Simulation summary

According to PBEsol0+SOC, ordered In₀.₈Ga₀.₂N (I4̄) has a mean atomic volume of 14 Å³ per atom.
According to PET-OMAD-S (machine-learned potential), HfMoSi (Fmmm) has a mean atomic volume of 16 Å³ per atom.
At the TPSS level, Ni1 Ta1 (P4/mmm) shows a mean atomic volume of 14 Å³ per atom.
According to WC, ordered Si₀.₅Ge₀.₅ (P4₃22) (uniaxial [001] strain of -1.2%) has a mean atomic volume of 22 Å³ per atom.
According to r2SCAN+rVV10, Bi4SeTe5 (R-3m) (-1.6% uniaxial strain along [1-100]) has a mean atomic volume of 34 Å³ per atom.
According to DFT-HSE06, H6 Li1 Na2 Rh1 (P3̄m1) has a mean atomic volume of 12 Å³ per atom.
At the DFT-PBEsol level, Co2 Mg6 Ni3 Rh1 (Immm) (-2% (001) biaxial strain) shows a mean atomic volume of 13 Å³ per atom.
According to DFT-r2SCAN, Mg2RhAl3 (R-3m) has a mean atomic volume of 17 Å³ per atom.
According to DFT-r2SCAN, RbKPdBr2Cl2 (P2/m) has a mean atomic volume of 33 Å³ per atom.
According to DFT-r2SCAN, monoclinic hafnium dioxide (uniaxial [001] strain of +1%) has a mean atomic volume of 11 Å³ per atom. Experimentally, unstrained HfO2 (P21/c) has a volume of 11.53 Å³/atom (diffraction).
At the DFT-r2SCAN level, Nb1 Ni2 Si3 (Cm) shows a mean atomic volume of 14 Å³ per atom.
At the DFT-PBEsol level, Ba1 Ni3 (R3̄m) (uniaxial [0001] strain of +1%) shows a mean atomic volume of 19 Å³ per atom.